First-principles data

Calculations on TiNbMn2Si2 (Pmn21) with DFT-r2SCAN yield a density of 6.04 g/cm³, an energy above competing phases of 14 meV/atom, a cohesive energy of 5.11 eV/atom and a states at Fermi level of 0.52 per eV per atom.
With r2SCAN+rVV10, we obtain for B8CdHg3O24Sn4 (R-3) a density-of-states mass of the electrons of 0.47 mₑ, a density-of-states mass of the holes of 3.11 mₑ, an electrons' least distance to the next band, among the states near their edge of 1.82 eV, an electron mass in the lightest direction of 0.40 mₑ, an electron mass in the heaviest direction of 0.66 mₑ and a distance from the electrons' edge to the other spin's of 0.00 eV.
With DFT-r2SCAN, we obtain for Y5In4 (Pnma) a volume of 28.7 Å³ per atom.
Calculations on a (001)-oriented Ba4OZn2 surface (P4/mmm) with DFT-r2SCAN yield an adsorption energy of whole NH3 in r2SCAN of -0.57 eV.
With r2SCAN+D4, we obtain for HfMo6S14Cl12 (P-3m1) a mean surface energy of the equilibrium shape of 0.24 J/m², a share of the equilibrium shape on its main form of face of 50 %, a flatness of the equilibrium shape of 1.88, an elongation of the equilibrium shape of 1 and a formation energy of a 5 nm particle of -1.013 eV per atom.
With r2SCAN+rVV10, we obtain for CsNaPtTe3 (P21/m) a formation energy of -0.73 eV per atom.
With r2SCAN+rVV10, we obtain for the (10-1) surface of ZnBe4Se5 (P21) a surface energy of 0.68 J/m².
With DFT-HSE06, we obtain for ordered In0.875Al0.125P (F-43m) a volume of 25.0 Å³ per atom.
Experiment gives AgCl (Fm-3m) a volume of 21.33 Å³/atom (diffraction). Calculations on B3 silver chloride with r2SCAN+rVV10 yield a volume of 26.2 Å³ per atom.
With r2SCAN, against HSE06's band edges, we obtain for interstitial H in Ba3Si4Te (I4/mcm) a defect's donor level, below the conduction-band bottom of 0.15 eV, a defect's acceptor level, above the valence-band top of 1.15 eV, a defect's deepest level, from the nearer band edge of 0.15 eV and a formation energy of interstitial H⁺ at the valence-band top of 0.13 eV.
With r2SCAN+rVV10, we obtain for Li2MgSe4Sn (Aem2) a bulk modulus of 34 GPa.
With DFT-r2SCAN, we obtain for Ga2Se3 (P61) a magnetic moment of 0.00 μB per atom.
Calculations on LaRhSi3 (I4mm) with DFT-r2SCAN yield a bulk modulus of 122 GPa.
Calculations on a neutral vacant In site in BaIn2Pt (Cmcm) (In-rich conditions) with DFT-r2SCAN yield a formation energy of 1.34 eV.
With r2SCAN+D4, we obtain for STa7 (P4/nmm) a magnetic moment of 0.00 μB per atom.
Calculations on a (2-1-11)-oriented N2OTi6 surface (P-31m) (sites: 1) with RPA, on RPBE's structures yield an adsorption energy of H in the RPA of -1.30 eV.